Simulation summary

crystal; symmetry; system; functional; calculated energy gap [eV]; measured
GeSi2; P-3m1, #164; at p = 1.5 GPa; MS1; 1.03; -
K2Li2TiSe4 (potassium lithium titanium selenide); C2/m, #12; -; HSE; 1.07; -
Sr2ScTaO6 (strontium scandium tantalum oxide); R-3, #148; -; GGA-PBEsol; 3.51; -
LaNaPbSeTe2; Cmcm, #63; -; DSH+SOC; 1.32; -
As3Ga4P; P-4m2, #115; -; HSE; 1.71; As3Ga4P (alloy, F-43m): band gap = 1.72 eV (film, photoluminescence)
AlAsGaInSb2; Cc, #9; -; r²SCAN; 0.79; -
beta-beryllia; -; under biaxial strain of +1% in the (110) plane; evGW@r2SCAN; 10.87; unstrained BeO (adamantine): band gap = 10.5 eV (300 K)
potassium hexachloroniobate(V); R-3, #148; at p = 8 GPa; HSE; 2.95; -
Ba2SrAl2As4 (barium strontium aluminum arsenide); C2/m, #12; -; HSE03; 0.65; -
In2Bi2Se5 (indium bismuth selenide); P-3m1, #164; (0001) in-plane biaxial strain of -4.5%, no out-of-plane cell relaxation; r2SCAN+D4; 0.00; -
cinnabar (mercuric sulfide); -; -; DD-r2SCANH; 2.35; band gap = 2.0 eV (red form)
NiZnGe (nickel zinc germanide); Imma, #74; -; HSE; 0.00; -
AsCd2Li2P; R3m, #160; -; HSE; 1.02; -
AsB4N2P; R3m, #160; uniaxial [0001] strain of -1.5%; HSE; 0.80; -
BaReN3; Cmcm; on the lattice of BaMnN3; HISS+SOC; 0.00; -
MnFe7 intermetallic; Fm-3m, #225; -; HSE; 0.00; -
KAgF6 (potassium silver fluoride); R-3m, #166; at p = 1.5 GPa; HSE; 3.35; -
TiMoGe4 (titanium molybdenum germanide); C2/m, #12; lattice parameters set to VMoGe4 values; r2SCAN+SOC; 0.00; -
AsBiSTe2; P2/m, #10; -; LDA; 0.15; -
YSc3Cu4; P4/mmm; -; HSE; 0.00; -
BaO6PtTe; P312, #149; -; HSE; 3.94; -
GeO6Pb3; R-3, #148; -; HSE; 1.10; -
Zr4RhGe (zirconium rhodium germanide); I422, #97; -; r2SCAN+SOC; 0.00; -
KRhSe2; R3m; -; TASK; 1.41; -
Fr3CsBr4Cl4; Amm2; -; DSH; 5.50; -
CuPt4 intermetallic; I4/m, #87; under biaxial strain of -0.8% in the (001) plane; GGA-PBEsol; 0.00; -
LaO2 (lanthanum oxide); Immm, #71; -; rSCAN; 3.39; -
orthorhombic molybdenum monoboride; -; under biaxial strain of +1% in the (010) plane; optB88-vdW; 0.00; unstrained MoB (β, Cmcm): band gap = 0 eV (metallic, no gap)
CsRbNiO2 (cesium rubidium nickel oxide); Cmcm, #63; -; PBEsol+SOC; 0.96; -
Bi2S3SbSc6; C2/m, #12; +1.6% axial strain along [010] at fixed cross-section; HSE; 0.00; -
Mo2IrNi intermetallic; Pmm2, #25; -; HSE; 0.00; -
In7AlN8 (indium aluminum nitride); P3m1, #156; -; HSE; 0.94; -